Calculated properties

formula  symmetry  theory  remark  maximum zone-center phonon frequency (no LO-TO splitting) [1/cm]  experimental value
rock-salt MnO  -  GGA-PBE  without LO-TO splitting  257  highest zone-centre phonon = 267 cm⁻¹ (295 K, infrared reflectivity)
rutile-type RuO$_{2}$  -  AM05  without LO-TO splitting  709  highest zone-centre phonon = 716 cm⁻¹ (rutile, single crystal, B2g, highest of Raman-active modes only, Raman scattering)
orthorhombic gadolinium ferrite  Pnma, no. 62  r2SCANh  without LO-TO splitting  662  highest zone-centre phonon = 640.5 cm⁻¹ (powder, 80 K, Raman)
ilmenite-type MnTiO$_{3}$  -  vdW-DF2  without LO-TO splitting  608  highest zone-centre phonon = 684 cm⁻¹ (ilmenite, ceramic, 300 K, Raman spectroscopy)
cubic AlP  -  PET-MAD, harmonic, on a structure that the potential relaxed and DFT didn't  without LO-TO splitting  433  zone-centre TO phonon = 54.3 meV
ZrS$_{3}$  P2$_{1}$/m  revPBE  without LO-TO splitting  524  highest zone-centre phonon = 529 cm⁻¹ (298 K, Ag mode, Raman)
zinc-blende ZnSe  -  revPBE  without LO-TO splitting  187  highest zone-centre phonon = 205 cm⁻¹ (zinc blende, powder, 300 K, Raman scattering)
HgCr$_{2}$S$_{4}$  Fd$\bar{3}$m  HSE06+D3  D3 may have made this false; without LO-TO splitting  405  -
anatase TiO$_{2}$  I4$_{1}$/amd  r2SCAN, harmonic  without LO-TO splitting  631  highest zone-centre phonon = 639 cm⁻¹ (anatase, powder, Raman)
β-Ag$_{2}$MoO$_{4}$  -  LAK  without LO-TO splitting  865  highest zone-centre phonon = 872 cm⁻¹ (powder, 295 K, micro-Raman)
Nb2AlC MAX phase  P63/mmc  r2SCAN0  without LO-TO splitting  661  -
rock-salt YbS  Fm-3m  r2SCAN+D3  without LO-TO splitting  237  zone-centre TO phonon = 195 cm⁻¹ (300 K)
chalcopyrite AgGaTe$_{2}$  -  HSE  without LO-TO splitting  204  -
rock-salt PbTe  Fm$\bar{3}$m  revPBE+D3  without LO-TO splitting  54  highest zone-centre phonon = 18 cm⁻¹ (rock salt, 5 K, optical spectroscopy)
Td-WTe$_{2}$  -  RPBE  it relaxed far from the starting structure; without LO-TO splitting  231  -
rock-salt LiCl  Fm-3m  r2SCANh  without LO-TO splitting  192  LiCl (Fm-3m): highest zone-centre phonon = 201 cm⁻¹ (film, far-infrared transmission)
B1 LaS  -  rev-vdW-DF2  without LO-TO splitting  264  -
LiNiPO4  Pnma  DFT-LDA  without LO-TO splitting  1097  -
rock-salt SrSe  Fm$\bar{3}$m  PET-OMAD, harmonic, on a structure that the potential relaxed and DFT didn't  without LO-TO splitting  135  zone-centre TO phonon = 141 cm⁻¹
tetragonal SrMoO$_{4}$  -  PET-MAD, harmonic, on a structure that the potential relaxed and DFT didn't  without LO-TO splitting  864  highest zone-centre phonon = 888 cm⁻¹ (spontaneous Raman)
cubic SrF$_{2}$  -  HSEsol  without LO-TO splitting  290  highest zone-centre phonon = 383 cm⁻¹ (fluorite, 300 K)
NaCl-type AgF  -  OFR2  without LO-TO splitting  193  zone-centre TO phonon = 176 cm⁻¹ (low temperature)
zinc-blende GaSb  F$\bar{4}$3m  PET-OMat, harmonic, on a structure that the potential relaxed and DFT didn't  without LO-TO splitting  212  highest zone-centre phonon = 226 cm⁻¹ (by Raman scattering, on a bulk sample)
rock-salt NaI  -  rVV10  without LO-TO splitting  119  NaI (Fm-3m): highest zone-centre phonon = 115 cm⁻¹ (film, far-infrared transmission)